Simulation summary

DD-RSH-CAM gives Hf2TiGeC4 (space group #156) a theoretical band-gap energy of 1.57 eV.

SevenNet-0 (machine-learned potential) predicts that Al5As3O3 (space group #25) has a shear modulus (VRH average) of 20.36 GPa, a modulus of elasticity (Hill average) of 53.89 GPa, a Poisson's ratio from the Hill-averaged bulk and shear moduli of 0.324, a longitudinal sound speed in the polycrystalline material of 5.035 km/s, a vt (polycrystal) of 2.571 km/s and a Debye temperature derived from elastic moduli of 316.1 K.

HSE06 predicts that stannite Cu2MnSnS4 (space group I-42m) has a magnetic moment of 0.62 Bohr magnetons per atom. When it is measured, the saturation moment per atom is 0.5875 μB (in a saturating field, 1.4 K, vibrating-sample magnetometry).

r²SCAN gives ordered Na0.5Li0.5GaS2 (space group #82) an average electron effective mass of 0.35 mₑ.

r²SCAN+D3(BJ) predicts that MgAg2SiS4 (space group #121) has a mh* (harmonic average over directions) of 1.148 mₑ.

r²SCAN gives Li2Zn2AsP (space group Cm) (+1.2% uniaxial strain along [100]) a largest Zn–ligand distance in the first coordination shell of 3.084 Å and an average strain perpendicular to the loading direction of -0.204 %.

TASK predicts that NaAlS2 (space group P-3m1) has an average electron effective mass of 0.46 mₑ.

PBEsol gives Cs2AgRhCl6 (space group #164) (+2% (10-10) biaxial strain, out-of-plane dimension fixed) a static dielectric constant ε0 of 6.9.

PET-OMAD-S (machine-learned potential) predicts that PbHgS2 (space group #156) (at the lattice parameters of CdHgS2) (remark: without LO-TO splitting) has a highest optical phonon frequency at Γ of 315 cm-1.

HSE06 gives ordered ZnSn0.5Si0.5As2 (space group #121) (at 0.5 GPa) an average volume per atom of 23.3 Å3/atom.

SevenNet-0 (machine-learned potential) gives RuIrCuAl3 (space group #10) a ΔHf of -0.49 eV atom⁻¹.

LDA predicts that Pb3CdSe4 (space group C2/m) (-0.75% biaxial strain in the (010) plane) has a strain-induced change in total energy of 0.926 meV per atom and an average in-plane stress (tensile positive) of -0.779 GPa.

PBEsol predicts that ZrTi2Ni3Si3 (space group P3m1) (-1.5% biaxial strain in the (0001) plane) has an average volume per atom of 14.4 Å3/atom.

TM predicts that Al2SiTe (space group #122) (sheared by +0.75% between the [001] and [100] axes) has a theoretical minimum direct energy gap of 0.980 eV.

PBEsol predicts that ZrTi2AgN (space group #123) (remark: without LO-TO splitting) has a highest optical phonon frequency at Γ of 634 cm-1.

LDA predicts that tetragonal potassium azide (-1% uniaxial deformation along [100]) has a strain-induced change in total energy of 0.237 meV per atom and a uniaxial stress σ (positive in tension) of -0.515 GPa.

HSE06 predicts that AlB2-type TiB2 (space group P6/mmm) (-0.75% uniaxial strain along [11-20]) has a lowest optical-branch frequency at the BZ center (negative for an imaginary mode) of 538.4 cm-1.

PBEsol predicts that MgMnCu4Si2S8 (space group Pm) has a magnetic moment of 0.31 Bohr magnetons per atom.

PBEsol predicts that ScNb2Zn (space group #123) (remark: without LO-TO splitting) has a highest optical phonon frequency at Γ of 254 cm-1.

PET-OMat-S (machine-learned potential) gives VRh2Ag (space group #40) a ΔHf of -0.06 eV atom⁻¹.

PET-OMat-S+D3(BJ) (machine-learned potential) gives CsAgCaTe2 (space group I-4m2) a lowest optical-branch frequency at the BZ center (negative for an imaginary mode) of 47.11 cm-1.

PBEsol predicts that YNiAg (space group #63) (at the lattice parameters of YPtAg) has a theoretical band-gap energy of 0.00 eV.

MACE-MPA-0 (machine-learned potential) predicts that CdHg2In3Sb3Se3 (space group #8) has a bulk modulus of 39 GPa.

r²SCAN0 gives InGa5Sb6 (space group R3) (+2% biaxial strain in the (0001) plane, other dimensions held) a theoretical band-gap energy of 1.07 eV.